Formula	Symmetry	Case	Method	Remark	Result	experimental value
CrMoN2	P63/mmc	+2.4% biaxial strain in the (0001) plane	GGA-PBE	-	DOS near E_F (about ±0.2 eV) 0.682 states/eV per atom; total energy per atom referenced to zero strain 21.70 meV atom⁻¹; ⟨σ_∥⟩ (tension positive) 14.59 GPa	-
GaSbTe3	Cm	at 1 GPa	PBE+D3(BJ)	-	V/N 28 A^3/atom	-
wurtzite AlAs	P6₃mc	+3% biaxial strain in the (0001) plane, other dimensions held	SevenNet-0 (machine-learned potential)	-	total energy per atom referenced to zero strain 19.71 meV atom⁻¹; ⟨σ_∥⟩ (tension positive) 4.110 GPa	-
Mo₆CoAg	Pm3̄	+1.6% biaxial strain in the (001) plane	GGA-PBEsol	-	DOS near E_F (about ±0.2 eV) 1.144 states/eV per atom; spin polarization near E_F -21.49 %; maximum local spin moment 0.930 μ_B; total energy per atom referenced to zero strain 11.54 meV atom⁻¹; ⟨σ_∥⟩ (tension positive) 7.554 GPa	-
CdHgZnS₃	P3m1	-	HSE	-	calculated smallest direct gap 1.155 eV	-
Cr₃CoAs₄	P2/m	-	GGA-PBEsol	-	calculated density 7.229 g/cm³; mean NN distance 2.428 Å; unit cell dimension a 5.378 Å; unit cell dimension b 3.562 Å; unit-cell edge length c 6.171 Å; β angle of the conventional unit cell 90.08 degrees	-
Pb₃HgSe₄	R3̄m	-	LAK	-	average electron effective mass 0.24 m_0	-
NiTi₂S₂Se₂	Cm	-3% uniaxial strain along [100]	GGA-PBEsol	-	unit cell dimension a 12.44 Å; unit cell dimension b 3.442 Å; unit-cell edge length c 5.928 Å; calculated density 5.511 g/cm³; mean NN distance 2.378 Å; shortest center-to-vertex distance in the S coordination polyhedron 2.290 Å	-
rhombohedral BiFeO3	R3c	at 3 GPa	GGA-PBE	-	calculated band gap 1.0 eV	-
wurtzite InN	-	-	HSE	-	calculated smallest direct gap 0.590 eV	band gap = 0.7 eV (300 K, direct)
Ga₂AlP₂N	P3m1	-	GGA-PBE	-	minimum optical phonon frequency ω_min at the Γ point (imaginary modes negative) 74.44 cm-1	-
CdGa2S4	Fd-3m	+2.4% uniaxial strain along [001]	GGA-PBEsol	-	total energy per atom referenced to zero strain 1.257 meV atom⁻¹; applied uniaxial stress (σ > 0 for tension) 0.879 GPa	-
CuAu-I ordered In₀.₅Ga₀.₅As	-	+1.6% biaxial strain in the (001) plane	LDA	-	minimum optical phonon frequency ω_min at the Γ point (imaginary modes negative) 59.40 cm-1	-
GaAl2N3	Immm	+1.6% uniaxial strain along [100]	HSE06@PBE	-	calculated smallest direct gap 4.034 eV	GaAl2N3 (alloy, P63mc): band gap = 4.87 eV (film, optical transmittance and reflectance)
TeSe₅	C2	-	PET-OMAD-S+D3(BJ) (machine-learned potential)	doubtful: it relaxed to a cell whose proportions differ from the given one's by over 8%	minimum optical phonon frequency ω_min at the Γ point (imaginary modes negative) 46.57 cm-1	-
LaB₆	Pm3̄m	-	GGA-PBEsol	-	formation enthalpy -0.6 eV/atom	formation enthalpy = -0.592 eV/atom (cubic hexaboride)
Ba₂TaZrO₆	P4/mmm	-	MACE-MPA-0 (machine-learned potential)	-	bulk elastic modulus 152 GPa	-
ordered Sn₀.₅Ge₀.₅	F4̄3m	at 1 GPa	MACE-MPA-0 (machine-learned potential)	-	V/N 28 A^3/atom	-
CuInSTe	I2₁2₁2₁	+2.4% shear strain between [100] and [010]	PET-OMat-S (machine-learned potential)	-	total energy per atom referenced to zero strain 1.491 meV atom⁻¹; shearing stress 0.784 GPa	-
ordered GaAs₀.₅Sb₀.₅	R3m	on the lattice of In2AsSb	LDA	doubtful	DOS near E_F (about ±0.2 eV) 0.066 states/eV per atom	-
TaCr₃VN₅	Cm	+2.4% uniaxial strain along [010]	SCAN	-	DOS near E_F (about ±0.2 eV) 0.730 states/eV per atom; total energy per atom referenced to zero strain 8.376 meV atom⁻¹; applied uniaxial stress (σ > 0 for tension) 12.72 GPa	-
Fe3Ir2Co3Ga2	P4mm	-	GGA-PBE	-	calculated density 11.43 g/cm³; mean NN distance 2.514 Å; unit cell dimension a 2.929 Å; unit-cell edge length c 14.71 Å; mean Ir-site bond distance (CN = 14) 2.774 Å	-
WMoN2	P3m1	-	PET-OMAD-S (machine-learned potential)	-	bulk elastic modulus 274 GPa	-
CsCuO2	Cmcm	+0.75% biaxial strain in the (001) plane	PET-MAD-S 1.6 (machine-learned potential)	-	total energy per atom referenced to zero strain 0.515 meV atom⁻¹; ⟨σ_∥⟩ (tension positive) 0.516 GPa	-